Computed values

| crystal | symmetry | case | method | remark | result | experiment |
|---|---|---|---|---|---|---|
| Zn(OH)2·H2O | No. 1 | - | r2SCAN, of the electrons alone, at long wavelengths | - | birefringence Δn 0.020; n 1.546 | - |
| MgSe2 (magnesium selenide) | No. 58 | - | DFT-HSE06 | - | calculated minimum direct band gap 2.17 eV | - |
| Sr2Mg2O(BO3)2 | No. 166 | - | r2SCAN+rVV10 | - | volume 15.5 Å³/atom | - |
| SrOs2O6 (strontium osmium oxide) | No. 162 | - | DFT-r2SCAN | - | volume 14.0 Å³/atom | - |
| LiCaPO4 | No. 159 | - | DFT-r2SCAN | without LO-TO splitting | highest Γ-point phonon frequency 1142 cm-1 | - |
| MnBeB3 (manganese beryllium boride) | No. 11 | (11-1) surface plane, NM calculation | DFT-r2SCAN | - | surface energy 2.26 J/m^2 | - |
| Sn3S4 (tin sulfide) | No. 12 | - | DFT-HSE06 | - | calculated minimum direct band gap 0.74 eV | - |
| LiAgF4 (lithium silver fluoride) | No. 15 | wavelength: 193 | HSE06 with independent particles | - | absorption coefficient α at λ = 193 nm from the HSE06 band structure 96.43 per μm; HSE06 high-frequency dielectric constant in the independent-particle approximation 2.97; Abbe number νd calculated with HSE06 bands 16.9 | - |
| calcite-type GaBO3 | R-3c | temperature: 300 | DFT-r2SCAN | - | max. principal κL (300 K, BTE, r2SCAN) 17.54 W/mK; κL (avg., isotopically pure, 300 K, r2SCAN-BTE) 17.46 W/mK; four-phonon contribution to the total scattering rate of heat-carrying phonons at 300 K (BTE, r2SCAN) 2.8 %; phonon mean free path at 50% cumulative lattice thermal conductivity at 300 K (BTE, r2SCAN) 39.0 nm; lattice thermal conductivity κa at 300 K from r2SCAN BTE calculations 16.91 W/mK; BTE-calculated b-direction phonon thermal conductivity κph at 300 K in r2SCAN 16.91 W/mK | - |
| SrIn2P2 | P63/mmc | bands: hse06, direction: fastest, kelvin: 300, field: 100, length: 50, screening: 0.022 | ensemble Monte Carlo (on r2SCAN's valleys corrected by HSE06, with an input set by hand) | with an input chosen by hand | maximum of the electron velocity–field curve 1.17 10⁷ cm/s; field E at which electron vd reaches 90% of v_max 6.6 kV/cm; field Ep at the maximum of the electron velocity-field characteristic 9.1 kV/cm; drop in electron drift velocity from its peak to its value at twice the peak field 38 %; electron drift velocity vd at E = 100 kV/cm 0.71 10⁷ cm/s; electron ⟨E⟩ at 100 kV/cm 0.396 eV | - |
| TaSe3 | P21/m | - | r2SCAN, for the best-conducting or the mean polarisation | above a zero of ε1 at 0.52 eV that is too damped to count | lowest plasmon energy (best-conducting or mean polarization) 21.27 eV | - |
| OsO2 (osmium oxide) | No. 60 | - | DFT-r2SCAN | - | bulk modulus K 279 GPa | - |
| InAlO3 | R3m | (11-20) surface | DFT-r2SCAN | - | surface energy 1.45 J/m^2 | - |
| ordered NaIn0.5Al0.5Te2 | No. 7 | - | r2SCAN+rVV10 | - | volume 35.5 Å³/atom | - |
| intermetallic Ti2RuRh | No. 225 | spin-orbit: if heavy | r2SCAN with the coupling to phonons | - | r2SCAN electronic specific heat coefficient γ, including any spin-orbit correction 13.98 mJ/(mol K²) | - |
| LiBaYCd3Sb4 | No. 11 | temperature: 600, bands: hse06, doping: 19 | Boltzmann transport at a constant relaxation time (r2SCAN's bands fitted to HSE06's, with spin-orbit coupling) | - | S (p = 10¹⁹ cm⁻³, T = 600 K, constant τ) 263 uV/K; conductivity effective mass m*c for 10¹⁹ cm⁻³ p-type doping at 600 K 0.31 m_e; Nv*K* for 10¹⁹ holes/cm³ at T = 600 K 1.6; power factor S²σ at optimal hole doping at 600 K for a relaxation time of 10 fs 12.5 μW/(cm K²); peak thermoelectric power factor (PF) for holes along the most favourable axis at 600 K with a constant relaxation time of 10 fs 13.7 μW/(cm K²); peak σS² along the most favourable axis relative to σS² along the least favourable axis at equal p-type doping (600 K) 1.2 | - |
| NbV5Si2 (niobium vanadium silicide) | No. 115 | - | DFT-r2SCAN | - | volume 13.4 Å³/atom | - |
| Ag2MgTe2 (silver magnesium telluride) | No. 43 | - | DD-r2SCANH with spin-orbit coupling | - | minimum direct energy gap less the fundamental gap with the dielectric-dependent hybrid DD-r²SCANH 0.00 eV | - |
| SmEr9Bi2Pt2Sn7Ge2SiO42 | No. 12 | temperature: 300 | DFT-r2SCAN | - | κL (avg., isotopically pure, 300 K, r2SCAN-BTE) 2.17 W/mK; four-phonon contribution to the total scattering rate of heat-carrying phonons at 300 K (BTE, r2SCAN) 12.4 %; phonon mean free path at 50% cumulative lattice thermal conductivity at 300 K (BTE, r2SCAN) 38.0 nm | - |
| SrY4Ge3Si2O17 | No. 11 | - | DFT-HSE06 | - | volume 13.8 Å³/atom | - |
| TaB2 | P63/mmc | - | DFT-r2SCAN | - | volume 10.4 Å³/atom | TaB2 (P6/mmm): volume = 8.98 Å³/atom (diffraction) |
| Pr3HfAs2F7 | R3m | - | DFT-r2SCAN | - | static relative permittivity 28.6 | - |
| KBaPb2Hf2TiTaS12 | No. 2 | - | r2SCAN with the gap of HSE06, with independent particles | - | film extinction coefficient at 248 nm 1.54; film n at 248 nm 2.75 | - |
| Sr3Ga4Al3Ge16 (strontium gallium aluminum germanide) | No. 218 | - | DFT-r2SCAN | - | volumetric mass density 4.83 g/cm3; ΔE vs. competing phases 80 meV/atom; E_coh 3.64 eV/atom; N(EF) 0.28 per eV per atom | - |